{"formula": "K2RbH2F", "sg": "I4/mmm, #139", "xc": "HSE06", "volume [Å³/atom]": 22.8}
{"formula": "Li2Ga2Se3S", "sg": "C2", "xc": "rev-vdW-DF2", "mean electron effective mass [m_e]": 0.25}
{"formula": "Zn3Mg2S4Se", "sg": "I-4m2, #119", "xc": "HSE06", "theoretical smallest direct gap [eV]": 3.477, "shear modulus (Hill average) [GPa]": 26.26, "Young's modulus (Hill average) [GPa]": 69.50, "elastic constant C11 [GPa]": 110.9, "elastic constant C12 [GPa]": 30.57, "elastic constant C13 [GPa]": 54.35}
{"formula": "CdBeSe2", "sg": "P-4m2, #115", "xc": "B3PW91", "theoretical smallest direct gap [eV]": 2.820}
{"formula": "Pd2Co3La", "sg": "Cmmm, #65", "case": "-2% uniaxial deformation along [010]", "xc": "r2SCAN", "volume [Å³/atom]": 16.3}
{"formula": "Pd", "sg": "Fm-3m", "expt.": "volume = 14.75 Å³/atom (diffraction)", "xc": "TPSS", "volume [Å³/atom]": 14.9}
{"formula": "GeS2-II", "case": "in the unit cell of SiS2", "xc": "TM", "theoretical smallest direct gap [eV]": 2.587}
{"formula": "GaAl2In3Sb6", "sg": "P31m, #157", "xc": "PBEsol+D3", "remark": "doubtful: the gap is so narrow that the bands may be crossed or inverted", "theoretical band gap [eV]": 0.03}
{"formula": "Cu2SrGeP", "sg": "I4mm, #107", "xc": "BEEF-vdW", "remark": "doubtful: it includes the strain energy of another functional's geometry", "formation energy [eV/atom]": -0.45}
{"formula": "Zn2HgCdS4", "sg": "Cm, #8", "case": "uniaxial strain ∥ [010]: +1.5%, transverse dimensions constant", "xc": "MACE-MPA-0+D3(BJ) (machine-learned potential)", "energy relative to the unstrained cell [meV/atom]": 1.456, "uniaxial stress, positive in tension [GPa]": 1.370}
{"formula": "open-framework Si (Si24)", "sg": "Cmcm", "case": "+1.6% uniaxial strain along [010], other dimensions held", "expt.": "unstrained Si (Cmcm): smallest direct gap = 1.51 eV (single crystal, optical absorption)", "xc": "DD-r2SCANH", "theoretical smallest direct gap [eV]": 1.231}
{"formula": "BaPt3Ga4", "sg": "P4/mmm", "xc": "PET-OMAD-S (machine-learned potential)", "remark": "without LO-TO splitting", "highest zone-center phonon frequency [cm-1]": 189}
{"formula": "HgPtTi", "sg": "P4/nmm, #129", "case": "[100], [001] shear strain component = +3.6%", "xc": "optB86b-vdW", "density of states within about 0.2 eV of the Fermi level [states/eV per atom]": 0.898}
{"formula": "NiAlP", "sg": "P-6m2, #187", "case": "in the unit cell of MgNiP", "xc": "r2SCAN", "remark": "without LO-TO splitting", "highest zone-center phonon frequency [cm-1]": 399}
{"formula": "La4Ag2O", "sg": "I4/mmm", "xc": "HSE12s", "density of states within about 0.2 eV of the Fermi level [states/eV per atom]": 0.715}
{"formula": "HgGa3Ti4", "sg": "I4/mmm, #139", "xc": "HSE06", "formation energy [eV/atom]": -0.40}
{"formula": "Zn4MgSeTe4", "sg": "Imm2, #44", "xc": "MACE-MPA-0 (machine-learned potential)", "remark": "without LO-TO splitting", "highest zone-center phonon frequency [cm-1]": 271}
{"formula": "GaInMgO4", "sg": "R3m, #160", "case": "-3% biaxial strain parallel to (0001)", "xc": "rVV10", "theoretical band gap [eV]": 2.21}
{"formula": "MgZnTe2", "sg": "I-42d", "case": "+0.5% biaxial strain in the (110) plane", "xc": "r2SCAN", "energy relative to the unstrained cell [meV/atom]": 0.369, "mean in-plane stress, positive in tension [GPa]": 0.376}
{"formula": "Au7Si", "sg": "Fm-3m", "xc": "WC", "volume [Å³/atom]": 17.2}
{"formula": "InHg2AgS4", "sg": "I-42m, #121", "case": "+2% uniaxial deformation along [001]", "xc": "r2SCAN+SOC", "volume [Å³/atom]": 25.2}
{"formula": "NiPt2W", "sg": "Pmmm, #47", "xc": "PBEsol", "remark": "without LO-TO splitting", "highest zone-center phonon frequency [cm-1]": 221}
{"formula": "wurtzite BeTe", "xc": "r2SCAN", "volume [Å³/atom]": 22.7}
{"formula": "Au2CdSiSe3Te", "sg": "Cm", "xc": "PBEsol", "bulk modulus [GPa]": 38}
{"formula": "VTlK2Se4", "sg": "I-42m, #121", "case": "+2% uniaxial deformation along [001]", "xc": "PBEsol", "lowest optical phonon at the zone centre (negative if imaginary) [cm⁻¹]": 43.39}
{"formula": "In3Al2NAs4", "sg": "Imm2", "case": "on the lattice of In3Al2NP4", "xc": "r2SCAN+rVV10", "density of states within about 0.2 eV of the Fermi level [states/eV per atom]": 0.014}
{"formula": "TiSi3C4", "sg": "R3m, #160", "xc": "r2SCAN", "hole mass (harmonic mean over directions) [m_e]": 0.700}
{"formula": "AlCo2Si", "sg": "P4/mmm, #123", "xc": "HSE06", "remark": "without LO-TO splitting", "highest zone-center phonon frequency [cm-1]": 392}
{"formula": "Sr4O2SBr2", "sg": "C2/m, #12", "xc": "r2SCAN", "remark": "doubtful: two programs disagree under PBEsol", "volume [Å³/atom]": 26.9}
{"formula": "GaSnCu2P4", "sg": "I-4, #82", "xc": "MACE-MPA-0 (machine-learned potential)", "formation energy [eV/atom]": -0.04}
{"formula": "PtAg2F6", "sg": "R-3, #148", "case": "[1-100], [0001] shear strain component = +0.75%", "xc": "HSE06", "remark": "doubtful: it relaxed to a cell whose proportions differ from the given one's by over 8%", "theoretical band gap [eV]": 4.37}
{"formula": "Pt2NbS2Se4", "sg": "P3m1, #156", "xc": "vdW-DF-cx", "volume [Å³/atom]": 20.4}